DFT results

Eu<sub>2</sub>AgGa<sub>10</sub>Si<sub>2</sub> (No. 125); PBE+U; largest on-site spin moment: 6.730 μ_B
Ag2CoAl (Fm-3m); r2SCAN+rVV10; magnetization M: 0.41 μB per atom
ordered AlP<sub>0.25</sub>As<sub>0.5</sub>Sb<sub>0.25</sub> (No. 156); DFT-PBEsol; C<sub>13</sub>: 35.50 GPa; C<sub>33</sub>: 142.1 GPa; C<sub>44</sub>: 28.32 GPa; ν<sub>H</sub>: 0.279; empirically estimated Vickers hardness: 5.396 GPa; longitudinal sound velocity v<sub>l</sub> (polycrystalline): 5.701 km s⁻¹
TiO2 (P3121); GW (G0W0 from PBE); calculated minimum direct band gap: 5.713 eV [observed: TiO2 (anatase, I41/amd): smallest direct gap = 3.98 eV (experiment quoted from earlier work)]
Fe<sub>3</sub>PtNi<sub>8</sub> (No. 47), biaxially strained by -3% in the (100) plane; DFT-PBEsol; mean atomic volume: 10.8 Å^3/atom
ordered Hg<sub>0.125</sub>Zn<sub>0.875</sub>Te (No. 6); GLLB-SC; calculated VBM–CBM gap: 1.38 eV
BaPbSn2O6 (Amm2), +1% biaxial strain in the (001) plane, other dimensions held; DFT-r2SCAN; energy relative to the unstrained structure: 3.171 meV per atom; mean in-plane normal stress in the tension-positive convention: 3.554 GPa
CdHgPCl (No. 25), biaxially strained by +2.4% in the (010) plane; HSE06@PBE; calculated minimum direct band gap: 1.843 eV
cubic cadmium(II) telluride, +1% strain applied along the [111] axis; DFT-PBEsol; lattice parameter along the a axis: 6.502 angstrom; mass density: 5.800 g cm⁻³; mean NN distance: 2.814 angstrom; min. Cd–1NN distance: 2.814 angstrom; longest Cd bond length in the first coordination shell: 2.820 angstrom; average lateral strain: -0.290 % [observed: unstrained CdTe (F-43m): density = 5.85 g/cm³ (300 K); unstrained CdTe (β, cubic, F-43m): a = 6.48 Å]
D022 TiAl3 (I4/mmm); PET-OMat-S (machine-learned potential); ΔH<sub>f</sub>: -0.39 eV atom⁻¹ [observed: formation enthalpy = -34 kcal/mol]
Fe2Co2Ni (R3m); EAM (force field); Voigt–Reuss–Hill shear modulus: 47.55 GPa; Hill Young's modulus E<sub>H</sub>: 128.7 GPa; C<sub>11</sub>: 256.7 GPa; C<sub>12</sub>: 108.5 GPa; C<sub>13</sub>: 76.56 GPa; C<sub>33</sub>: 276.3 GPa
ordered Sc<sub>0.8</sub>Ga<sub>0.2</sub>N (No. 166); DFT-PBEsol; calculated VBM–CBM gap: 0.28 eV
ordered EuIn<sub>0.5</sub>Al<sub>1.5</sub> (No. 166); DFT-PBEsol; magnetization M: 2.33 μB per atom
rock-salt CsF (Fm-3m), at 2 GPa; r2SCAN+rVV10; calculated minimum direct band gap: 5.969 eV
Cs2CuF6 (Fm-3m), -4.5% biaxial strain in the (001) plane, other dimensions held; rSCAN; average DOS within approximately ±0.2 eV of the Fermi level: 0.494 states/eV per atom; spin polarisation in the vicinity of the Fermi level: 100 %; largest on-site spin moment: 0.565 μ_B
O3-type sodium thiochromite; DFT-PBE; mean atomic volume: 18.1 Å^3/atom [observed: volume = 17.77 Å³/atom (300 K, diffraction)]
alpha-Zn3P2 (P42/nmc); DFT-PBEsol; lattice parameter along the a axis: 7.986 angstrom; c: 11.22 angstrom; mass density: 4.790 g cm⁻³; mean NN distance: 2.342 angstrom; min. P–1NN distance: 2.316 angstrom; longest P bond length in the first coordination shell: 2.555 angstrom [observed: a = 8.079, c = 11.397 Å (diffraction), density = 4.55 g/cm³ (288 to 298 K)]
K<sub>2</sub>HgO<sub>2</sub> (No. 139), biaxially strained by -3% in the (110) plane; DFT-PBE; mean atomic volume: 20.8 Å^3/atom [observed: unstrained K2HgO2 (I4/mmm): volume = 21.47 Å³/atom (diffraction)]
scandium orthoaluminate (ScAlO<sub>3</sub>) (No. 155), with the lattice vectors of InAlO<sub>3</sub>; revTPSS; calculated minimum direct band gap: 4.322 eV
Ta2PdS6 (C2/m); DFT-PBE (remark: doubtful: it includes the strain energy of another functional's geometry); ΔH<sub>f</sub>: -0.88 eV atom⁻¹
lead(II) pyrovanadate (Pb<sub>2</sub>V<sub>2</sub>O<sub>7</sub>) (No. 227); PET-MAD-S 1.6 (machine-learned potential) (remark: without LO-TO splitting); highest Γ-point phonon frequency: 650 cm^-1
Mg<sub>3</sub>Al<sub>2</sub>N<sub>4</sub> (No. 15), -1.2% strain applied along the [100] axis; DFT-r2SCAN; calculated minimum direct band gap: 3.486 eV
fcc iridium; PW91; mean atomic volume: 14.6 Å^3/atom [observed: volume = 14.15 Å³/atom (diffraction)]
NiTi (No. 139); DFT-PBEsol; magnetization M: 0.01 μB per atom